DFT results

HSE06 run on BaCu2O4 (space group I41/a) finished: atomic volume = 13.2 Å^3/atom
r²SCAN run on orthorhombic Sc4HfN5 (space group Immm) finished: atomic volume = 11.4 Å^3/atom
HSE06 run on B-type Sc2O3 finished: atomic volume = 11.0 Å^3/atom; vs experiment: Sc2O3 (Ia-3): volume 11.89 Å³/atom (296 K, diffraction)
r²SCAN run on tetragonal CuTi32N16 (space group P-4m2), spin-unpolarized finished: atomic volume = 12.6 Å^3/atom
r²SCAN+U run on rhombohedral Ni3Mn3V4O16 (space group R32) finished: atomic volume = 11.3 Å^3/atom
r²SCAN run on monoclinic Sr2SnGeS4 (space group Cm) finished: atomic volume = 26.9 Å^3/atom
r²SCAN+U+rVV10 run on monoclinic VWO5 (space group C2/m) finished: atomic volume = 12.7 Å^3/atom
HSE06 run on monoclinic Ba4Sr3O2(O2)5 (space group C2/m) finished: atomic volume = 16.9 Å^3/atom
r²SCAN run on orthorhombic Rb2PdTeO5 (space group Cmcm) finished: atomic volume = 15.6 Å^3/atom
r²SCAN+rVV10 run on trigonal In11Se16 (space group P3m1), spin-unpolarized finished: atomic volume = 28.2 Å^3/atom
r²SCAN run on trigonal Y2Ni3Si6 (space group P-3m1) finished: atomic volume = 15.5 Å^3/atom
r²SCAN+rVV10 run on trigonal SrBi2O6 (space group P-31m) finished: atomic volume = 15.8 Å^3/atom; vs experiment: volume 15.77 Å³/atom (diffraction)
HSE06 run on IrVO4 (space group P21/c) finished: atomic volume = 10.1 Å^3/atom
r²SCAN+rVV10 run on hexagonal KTi12Sn2Bi4Sb8 (space group P6/mmm) finished: atomic volume = 24.1 Å^3/atom
r²SCAN+rVV10 run on cubic Mn6Ti8O25 (space group Pm-3m) finished: atomic volume = 12.7 Å^3/atom
r²SCAN run on cubic Ti2FeCo3Ga2 (space group Pn-3m) finished: atomic volume = 12.3 Å^3/atom